DFT results

We ran DFT-PBE on CsCl-type CoAl and found that its density of electronic states g(E) within roughly 0.4 eV on either side of the Fermi level is 0.418 states/eV per atom.
When 2H-SiC (space group P6_3mc, No. 186) (+3% equibiaxial strain in (0001)) is calculated with DFT-PBEsol, the aggregate shear-wave velocity V_S is 7.550 km s⁻¹ and the Debye temperature Θ_D from the average sound velocity is 1111 K. Experimentally, unstrained SiC (3C, F-43m) has a Debye temperature of 1200 K (300 K). Experimentally, unstrained SiC (phase not stated) has a transverse speed of sound of 7.49 km/s.
When CsCl-type TiRu is calculated with DFT (LDA), the density of electronic states g(E) within roughly 0.2 eV on either side of the Fermi level is 0.270 states/eV per atom, the avg. Fermi velocity v_F is 6.885 10⁵ m/s, the Drude ħω_p (rms average over x, y and z) is 5.036 eV and the ρ_0λ averaged over transport directions is 14.13 10⁻¹⁶ Ω m².
When alpha-NiS (space group P63/mmc) is calculated with DFT-r2SCAN, the ρ(300 K) is 42.2 μΩ-cm.
When tetragonal AlCoCu2 intermetallic (space group P4mm, No. 99) is calculated with DFT-PBEsol, the elastic constant C12 is 173.1 GPa, the elastic constant C13 is 156.2 GPa, the elastic constant C33 is 209.6 GPa, the elastic constant C44 is 123.6 GPa, the largest atomic spin magnetic moment is 0.233 μ_B and the Drude ħω_p (rms average over x, y and z) is 4.385 eV.
When B3 BeTe (uniaxial [111] strain of +1%) is calculated with GW (G0W0 from PBEsol), the calculated E_gap is 2.67 eV. As measured, unstrained BeTe (F-43m) has a band gap of 2.8 eV (indirect).
When diamond cubic Si (space group Fd-3m) is calculated with DFT-PBEsol, the G_H is 61.61 GPa, the polycrystalline Young's modulus (Hill) is 151.7 GPa, the elastic constant C11 is 156.7 GPa, the elastic constant C12 is 62.39 GPa and the elastic constant C44 is 73.69 GPa. As measured, it has a shear modulus of 66.2 GPa, a Young's modulus of 160 GPa (roughly), a C11 of 167.4 GPa (single crystal, 298 K), a C12 of 63.9 GPa (diamond cubic, single crystal, 300 K, picosecond acoustics phonon imaging) and a C44 of 80 GPa (cubic).
When rocksalt MgSe (space group Fm-3m, No. 225) is calculated with GW (G0W0 from PBE), the calculated E_gap is 2.91 eV. When MgSe (zincblende, F-43m) is measured, the band gap is 4.0 eV.
We ran DFT-PBEsol on rhombohedral rubidium yttrium sulfide (RbYS2) (space group R-3m, No. 166) (+0.8% equibiaxial strain in (0001)) and found that its elastic constant C33 is 79.44 GPa, its elastic constant C44 is 27.67 GPa, its energy relative to the unstrained structure is 1.001 meV per atom, its mean in-plane stress (negative in compression) is 0.770 GPa, its Poisson's ratio (Voigt–Reuss–Hill average) is 0.238 and its longitudinal wave velocity of the polycrystalline aggregate is 4.711 km s⁻¹.
We ran DFT-PBEsol on hexagonal ordered Si0.5Ge0.5 (space group P-6m2, No. 187) (remark: doubtful: the gap is so narrow that the bands may be inverted) and found that its electron effective mass is 0.39 m₀.
We ran DFT-r2SCAN on Hf2Ge (space group I4/mcm) and found that its V/N is 19.2 Å^3/atom.
When phi-AgIn2 (space group I4/mcm) (+0.5% biaxial strain in the (001) plane) is calculated with DFT-PBEsol, the strain perpendicular to the (001) plane is -0.373 %.